Computed values

Q: What does PET-MAD-S 1.6 (machine-learned potential) give for ordered Al₀.₅In₁.₅SSe₂ in Cm (lattice parameters set to AlGa₃S₂Se₄ values) (remark: without LO-TO splitting)?
A: The highest phonon wavenumber at q = 0 (without LO–TO splitting) is 491 cm⁻¹.

When Si0.5Ge0.5 (diamond-type random alloy, Fd-3m) is measured, the highest zone-centre phonon is 490 cm⁻¹ (film, 300 K, Raman scattering).
Q: What does DFT-PBEsol give for zinc-blende Si₀.₅Ge₀.₅ (uniaxially strained by +3.6% along [001], zero transverse strain) (remark: without LO-TO splitting)?
A: The highest phonon wavenumber at q = 0 (without LO–TO splitting) is 396 cm⁻¹.